Simulation summary

With r2SCAN+U, we obtain for NiF (space group Cmmm, #65) a mean atomic volume of 11.1 Å³/atom. Calculations on Ti2GaSb3 (space group P-4m2, #115) with r2SCAN meta-GGA yield a mean atomic volume of 20.3 Å³/atom. With r2SCAN meta-GGA, we obtain for HgAl2O4 (space group Fd-3m) a mean atomic volume of 10.8 Å³/atom. Calculations on HfZrN2 (space group R-3m) with r2SCAN meta-GGA yield a mean atomic volume of 11.8 Å³/atom. Calculations on BaTiO3 (space group P63/mmc, #194) with r2SCAN meta-GGA yield a mean atomic volume of 13.6 Å³/atom. Experimentally, BaTiO3 (R3m) has a volume of 12.84 Å³/atom (diffraction). Calculations on Sn2SeS (space group R3m) with r2SCAN meta-GGA yield a mean atomic volume of 26.7 Å³/atom. With r2SCAN meta-GGA, we obtain for Hf2(CN2)N2 (space group P-3m1, #164) a mean atomic volume of 12.3 Å³/atom. With HSE06+D3, we obtain for SiAsH (space group Cmc21) a mean atomic volume of 16.2 Å³/atom. Calculations on Ca3InS4 (space group I4/mmm, #139) with r2SCAN+rVV10 yield a mean atomic volume of 22.8 Å³/atom. With r2SCAN+rVV10, we obtain for Ir3Te4 (space group C2/m, #12) a mean atomic volume of 22.6 Å³/atom. With r2SCAN meta-GGA, we obtain for NaRhPbH6 (space group F-43m, #216) a mean atomic volume of 11.2 Å³/atom. With r2SCAN meta-GGA, we obtain for NaLi2Sb (space group Fm-3m, #225) a mean atomic volume of 19.7 Å³/atom. With r2SCAN meta-GGA, we obtain for K2AuAs (space group Cmcm, #63) a mean atomic volume of 29.7 Å³/atom. Calculations on LiY2Zn2 (space group P4/mbm, #127) with r2SCAN meta-GGA yield a mean atomic volume of 23.2 Å³/atom. With HSE06+D3, we obtain for ThZn2C2 (space group P-3m1, #164) a mean atomic volume of 13.8 Å³/atom. Calculations on RbBr3 (space group P21) with r2SCAN+rVV10 yield a mean atomic volume of 35.2 Å³/atom. With r2SCAN+rVV10, we obtain for CsPaF6 (space group R-3, #148) a mean atomic volume of 18.2 Å³/atom. Calculations on Ra2Rh5B4 (space group Fmmm) with DFT (PBE) yield a mean atomic volume of 15.7 Å³/atom. With r2SCAN meta-GGA, we obtain for NaBeSb (space group P63/mmc, #194) a mean atomic volume of 23.2 Å³/atom. Experimentally, it has a volume of 23.10 Å³/atom (diffraction). Calculations on Li2TiWO6 (space group Pc, #7) with r2SCAN meta-GGA yield a mean atomic volume of 10.4 Å³/atom. With r2SCAN meta-GGA, we obtain for MgMoO4 (space group P-43m) a mean atomic volume of 13.4 Å³/atom. Measurements on MgMoO4 (C2/m) find a volume of 13.23 Å³/atom (293 K, diffraction). With r2SCAN+rVV10, we obtain for Cs2TiGe3O9 (space group R32) a mean atomic volume of 17.2 Å³/atom. In the lab, Cs2TiGe3O9 (P63/m) shows a volume of 15.46 Å³/atom (diffraction). Calculations on ScHI2 (space group Immm, #71) with r2SCAN+rVV10 yield a mean atomic volume of 28.9 Å³/atom. With r2SCAN meta-GGA, we obtain for ThAu2As2 (space group P-3m1) a mean atomic volume of 22.8 Å³/atom. Calculations on (NO)(PF6) (space group R3, #146) with rev-vdW-DF2 yield a mean atomic volume of 12.2 Å³/atom. Calculations on Rb2NbOCl5 (space group I4mm, #107) with r2SCAN meta-GGA yield a mean atomic volume of 27.8 Å³/atom. With r2SCAN meta-GGA, we obtain for BiPO4 (space group I41/amd, #141) a mean atomic volume of 13.1 Å³/atom. As measured, BiPO4 (P21/m) has a volume of 13.44 Å³/atom (diffraction). Calculations on Bi2O2(CN2) (space group Cmce, #64) with r2SCAN+rVV10 yield a mean atomic volume of 13.7 Å³/atom. Calculations on BiSeBr (space group Pnma) with r2SCAN+rVV10 yield a mean atomic volume of 30.3 Å³/atom. Calculations on AcBr2F (space group P63/mmc, #194) with r2SCAN+rVV10 yield a mean atomic volume of 28.8 Å³/atom. With r2SCAN+rVV10, we obtain for Mg3TaON3 (space group Cm, #8) a mean atomic volume of 10.1 Å³/atom. Calculations on CaEr2Hg6 (space group R-3m) with r2SCAN meta-GGA yield a mean atomic volume of 23.7 Å³/atom.